Simulation summary

- ordered W₀.₇₅Mo₀.₂₅Se₂ in #25, +1.2% axial strain in the [010] direction: PBE hole mass (harmonic mean over directions) 0.870 m_e
- PbMgSSe in #187: PBEsol hole mass (harmonic mean over directions) 0.554 m_e
- lead tin selenide Pb₄SnSe₅ in #139, +2% (001) biaxial strain: PBE (remark: doubtful: the gap is so narrow that the bands may be inverted) hole mass (harmonic mean over directions) 0.140 m_e
- K6ZnTe4 in P63mc, +2% biaxial strain in the (0001) plane: PBE hole mass (harmonic mean over directions) 0.720 m_e, energy relative to the unstrained cell 2.652 meV/atom, mean in-plane stress, positive in tension 0.535 GPa
- KBaHfBiO6 in F-43m, at 12 GPa: mBJ (remark: doubtful) hole mass (harmonic mean over directions) 1.587 m_e
- lithium bismuthate (LiBiO₃) in #167: PBEsol (remark: doubtful) hole mass (harmonic mean over directions) 2.646 m_e
- PbSiCl₆ in #149, shear strain of +2.25% between the [112̄0] and [0001] directions: r2SCAN (remark: doubtful) hole mass (harmonic mean over directions) 2.761 m_e
- cubic CsO₄Cl, +0.5% axial strain in the [110] direction: r2SCAN (remark: doubtful) hole mass (harmonic mean over directions) 3.634 m_e
- potassium lanthanum palladium oxide KLaPdO₃ in #12: PBE (remark: doubtful) hole mass (harmonic mean over directions) 3.191 m_e
- lead zirconium titanium oxide Pb₃ZrTi₂O₉ in #6, +0.75% (001) biaxial strain: PBEsol (remark: doubtful) hole mass (harmonic mean over directions) 0.524 m_e
- ordered CdS₀.₇₅Se₀.₂₅ in #156, -1% (0001) biaxial strain: optB88-vdW hole mass (harmonic mean over directions) 0.286 m_e
- BST50 (BaSrTi₂O₆) in #38, under 4 GPa pressure: r2SCAN (remark: doubtful) hole mass (harmonic mean over directions) 1.179 m_e
- YScTaNbO₈ in #3, -2.4% axial strain in the [001] direction: LAK hole mass (harmonic mean over directions) 1.934 m_e
- germanium dioxide (GeO₂) in #56, +3% (001) biaxial strain: r2SCAN (remark: doubtful) hole mass (harmonic mean over directions) 2.605 m_e
- Sn3S4Se2 in P-3m1: LDA hole mass (harmonic mean over directions) 0.670 m_e
- WMo₃SSe₇, 2D sheet, isotropic in-plane strain of -1%: WC hole mass (harmonic mean over directions) 0.570 m_e
- pyrite-type HAlO₂: PBEsol hole mass (harmonic mean over directions) 1.082 m_e
- chalcopyrite magnesium silicon phosphide: PBE hole mass (harmonic mean over directions) 0.343 m_e
- B1 magnesium oxide, +2.4% biaxial strain parallel to (001), zero out-of-plane strain: PBE hole mass (harmonic mean over directions) 0.845 m_e
- Ga₃PAs₂ in #36: mBJ hole mass (harmonic mean over directions) 0.264 m_e
- Mg3Cd3SeTe5 in P3m1, +3.6% biaxial strain in the (10-10) plane: GLLB-SC hole mass (harmonic mean over directions) 0.361 m_e
- InScAlN3 in P3m1: BLYP hole mass (harmonic mean over directions) 0.776 m_e
- senarmontite (antimony trioxide): r2SCAN+D3(BJ) hole mass (harmonic mean over directions) 2.146 m_e
- ordered CsCl₀.₅Br₀.₅ in #225: RPBE (remark: doubtful) hole mass (harmonic mean over directions) 1.289 m_e
- double perovskite strontium magnesium tungstate in #87, -1% (001) biaxial strain: PBEsol (remark: doubtful) hole mass (harmonic mean over directions) 1.939 m_e
- antifluorite potassium telluride, shear strain of +2.25% between the [001] and [110] directions: AM05 (remark: doubtful) hole mass (harmonic mean over directions) 2.485 m_e
- W₃MoSe₄Te₄ in #25: PBE+D3(BJ) hole mass (harmonic mean over directions) 1.198 m_e
- ordered Mg₀.₂Zn₀.₈O in #8, -2.4% (100) biaxial strain: LDA (remark: doubtful: the differences between the cells may be largely numerical noise or rounding) hole mass (harmonic mean over directions) 0.561 m_e
- cadmium thiogallate (CdGa₂S₄): PBE (remark: doubtful) hole mass (harmonic mean over directions) 0.520 m_e [lab value: hole mass = 0.59 m_e (single crystal, 10 K, analysis of measured exciton spectra)]
- CdZnSSe in Pmm2, at 0.5 GPa: LDA (VWN) hole mass (harmonic mean over directions) 0.213 m_e
- ordered Ge₁.₅Si₁.₅N₄ in #5: PBE (remark: doubtful) hole mass (harmonic mean over directions) 1.503 m_e
- tin lead bromide SnPbBr₄ in #10: r2SCAN hole mass (harmonic mean over directions) 0.985 m_e